crystal	space group	method	result	experiment
Al₄Ba₅Si₄H₆	R3m	r²SCAN+rVV10	calculated Eg (direct) 0.46 eV	-
AlC₃N₃	Fm3̄m	HSE06	calculated Eg (direct) 6.83 eV	-
LiCsBr₂	P4/nmm	r²SCAN+rVV10	calculated Eg (direct) 5.27 eV	-
Al₂CuTlTe₄	Amm2	HSE06+D3	calculated Eg (direct) 1.36 eV; density 5.88 g/cm^3	-
PbFe₂As₂	Pm	r2SCAN	calculated Eg (direct) 0.10 eV	-
KAs₄O₆I	P6/mmm	HSE06	calculated Eg (direct) 4.19 eV	-
BeCuBr₃	P4₂/mnm	HSE06	calculated Eg (direct) 4.13 eV	-
β1-ThK₂F₆	-	HSE06	calculated Eg (direct) 8.98 eV	-
CoKS₂	R3̄m	HSE06	calculated Eg (direct) 2.53 eV	-
defect chalcopyrite mercury gallium selenide	-	HSE06	calculated Eg (direct) 1.86 eV	smallest direct gap 1.95 eV (thiogallate, 300 K, optical)
CoBrCl	Pmm2	r²SCAN+rVV10	calculated Eg (direct) 1.84 eV	-
MgF2	Pa-3	r2SCAN	calculated Eg (direct) 8.03 eV	MgF2 (P42/mnm): band gap 12.4 eV (reflectance)
Ge2OS	P21	HSE06	calculated Eg (direct) 2.45 eV	-
AuCoO₂	R3̄m	HSE06	calculated Eg (direct) 2.43 eV	-
BiZnO2Cl	P4mm	HSE06	calculated Eg (direct) 4.16 eV	-
TiCaCl₆	P312	HSE06	calculated Eg (direct) 3.48 eV	-
Ag₄Ba₃S₅	P1̄	HSE06	calculated Eg (direct) 1.97 eV	-
MgCa₂Sb₂	Pnma	HSE06	calculated Eg (direct) 0.83 eV	-
KBICl₃	P2₁	r2SCAN	calculated Eg (direct) 4.82 eV	-
Li₁₉Na₉Si₇O₂₈	P1	r2SCAN	calculated Eg (direct) 4.39 eV	-
CsSb₄O₆Cl	P6/mmm	HSE06	calculated Eg (direct) 3.93 eV	-
BiTlO₂	I4̄m2	r²SCAN+rVV10	calculated Eg (direct) 0.74 eV	-
rock-salt silver bromide	Fm3̄m	HSE06	calculated Eg (direct) 3.77 eV; calculated band gap with SOC 1.92 eV	band gap 2.7 eV (rock-salt); AgBr (phase not stated): smallest direct gap 4.44 eV (4.2 K, exciton peak plus binding energy, optical absorption)
Re₃Tl₂Se₆	C2/c	HSE06	calculated Eg (direct) 1.81 eV	-